Mo-Ir-Ni compound Mo5Ir3Ni2 (space group No. 8), at 10 GPa | HSE06 | calculated band gap 0.00 eV
TiSn3S8 (space group P3m1) | PBE0-1/3 | calculated minimum direct band gap 2.839 eV
Ti2Co2Cu2InAl (space group No. 115) | SevenNet-l3i5 (machine-learned potential) | lowest zone-center optical phonon frequency (negative if imaginary) 45.28 cm⁻¹
Zn2SiO4-V | r²SCAN | V/N 9.9 Å³ per atom [experiment: volume = 9.90 Å³/atom (diffraction)]
MgTlO6Cl (space group No. 149) | r²SCAN (remark: doubtful: two programs disagree under PBEsol) | density 6.102 g/cm3 | average nearest-neighbor distance ⟨dNN⟩ 1.789 Å | unit-cell parameter a 4.957 Å | average distance from the Cl site to its 6 nearest neighbors 1.688 Å
LaLuO3 (lanthanum lutetium oxide) (space group No. 156), -0.75% uniaxial strain along [11-20] | PBEsol | static relative permittivity 21.1 [experiment: unstrained LaLuO3 (perovskite, Pnma): static permittivity = 22 (single crystal)]
α′-Ag3In, +3.6% uniaxial strain along [111], other dimensions held | LAK | calculated band gap 0.00 eV
EuFe5 (space group P6/mmm) | PET-OMat-S (machine-learned potential) | V/N 15.0 Å³ per atom
CuGaSi2O6 (space group No. 146), +1% biaxial strain in the (0001) plane | TASK | calculated minimum direct band gap 1.487 eV
SrSO (space group No. 44) | PBEsol | heat of formation -1.78 eV atom⁻¹
Y2CI2 (space group No. 164) | r2SCAN+D3(BJ) | single-crystal elastic constant C33 43.28 GPa | single-crystal elastic constant C44 8.58 GPa | Voigt-Reuss-Hill Poisson ratio ν_VRH 0.255
Ru2Ge3 (ruthenium germanide) (space group No. 15) | r²SCAN (remark: doubtful: the gap is so narrow that the bands may be inverted) | electron effective mass m* 1.03 mₑ
Ru-Cu-Al compound Ru2Cu7Al3 (space group No. 119), +3% biaxial strain in the (001) plane | r²SCAN | magnetization M 0.07 μ_B/atom
SiO2 (space group No. 14), -1.5% biaxial strain in the (100) plane | PBEsol | unit-cell parameter a 14.00 Å | density 2.088 g/cm3 | average nearest-neighbor distance ⟨dNN⟩ 1.614 Å | d_min(Si–first shell) 1.603 Å | distance from Si to its farthest first-shell neighbor 1.628 Å | strain along the (100) plane normal 0.188 % [experiment: unstrained SiO2 (hexagonal quartz-like): density = 2.65 g/cm³]
Fe6Co (space group R-3m), at 1.5 GPa | MS-B86bl | density of states within about 0.2 eV of the Fermi energy 0.739 states/eV per atom | spin polarisation in the vicinity of the Fermi level 35.72 % | highest spin magnetic moment among all atomic sites 2.535 Bohr magnetons
PdSeBr (space group C2/m), on the lattice of PdSBr | rev-vdW-DF2 | electron effective mass m* 0.37 mₑ
Ta2Ru3CrN6 (tantalum ruthenium chromium nitride) (space group No. 12) | PET-OMat-S (machine-learned potential) | lowest zone-center optical phonon frequency (negative if imaginary) -183.7 cm⁻¹
C16H12N2O8PtS4 (space group No. 2) | r2SCAN+D3(BJ) | V/N 11.1 Å³ per atom [experiment: volume = 11.49 Å³/atom (173 K, diffraction)]
CH4N2Se (space group No. 113), +3% biaxial strain in the (001) plane | vdW-DF3-opt2 | calculated band gap 3.27 eV
MgLi2GeS4 (space group I-42m), on the lattice of MgLi2SnS4 | HSE06 | calculated minimum direct band gap 3.650 eV
La-Tl compound La4Tl3 (space group No. 148) | PBEsol | heat of formation -0.40 eV atom⁻¹
LiBa2AgP2 (lithium barium silver phosphide) (space group No. 187) | PBEsol | Debye temperature derived from elastic moduli 295.1 K
La5P4Sb (space group No. 166) | r²SCAN | density 5.343 g/cm3 | average nearest-neighbor distance ⟨dNN⟩ 3.056 Å | unit-cell parameter a 4.342 Å | unit cell dimension c 53.69 Å | average distance from the La site to its 6 nearest neighbors 3.082 Å
BaZrN2 (barium zirconium nitride) (space group No. 166) | AM05 | V/N 15.5 Å³ per atom
NaGaCl3Br (space group Cm), -3.6% uniaxial strain along [010] | r²SCAN | unit-cell parameter a 9.768 Å | lattice parameter b 9.744 Å | unit cell dimension c 7.327 Å | density 2.657 g/cm3 | average nearest-neighbor distance ⟨dNN⟩ 2.324 Å | d_min(Br–first shell) 2.329 Å
β-Cr2N | LDA | density of states within about 0.2 eV of the Fermi energy 1.035 states/eV per atom
Ti5Se6Te4 (space group P-3m1) | r2SCAN+rVV10 | density 5.586 g/cm3 | average nearest-neighbor distance ⟨dNN⟩ 2.621 Å | unit-cell parameter a 3.631 Å | unit cell dimension c 31.85 Å | average distance from the Ti site to its 6 nearest neighbors 2.638 Å
Pt4SiGe3 (space group No. 6), +1% biaxial strain in the (100) plane | r²SCAN | density of states within about 0.2 eV of the Fermi energy 0.245 states/eV per atom | strain energy 2.272 meV per atom | mean in-plane normal stress in the tension-positive convention 2.160 GPa
Mo2O3 (molybdenum oxide) (space group No. 167), -1% uniaxial strain along [11-20] | PBEsol | V/N 10.3 Å³ per atom
Bi2O2Se (space group No. 139), +2.25% shear strain between [001] and [100] | vdW-DF2 (remark: doubtful: the gap is so narrow that the bands may be inverted) | electron effective mass m* 0.16 mₑ [experiment: unstrained Bi2O2Se (body-centred tetragonal, I4/mmm): electron mass = 0.14 m_e (single crystal, in the basal plane, 10 K, ARPES)]
RuIr4Ni5 (space group P3m1) | PET-OMat-S (machine-learned potential) | V/N 12.9 Å³ per atom
Al2Ga2STe5 (space group No. 8) | SevenNet-l3i5 (machine-learned potential) | isotropic shear modulus μ (Hill approximation) 13.65 GPa | modulus of elasticity (Hill average) 34.09 GPa | Voigt-Reuss-Hill Poisson ratio ν_VRH 0.249 | longitudinal sound velocity vl (polycrystalline) 2.991 km/s | isotropic aggregate VS 1.729 km/s | Debye temperature derived from elastic moduli 181.1 K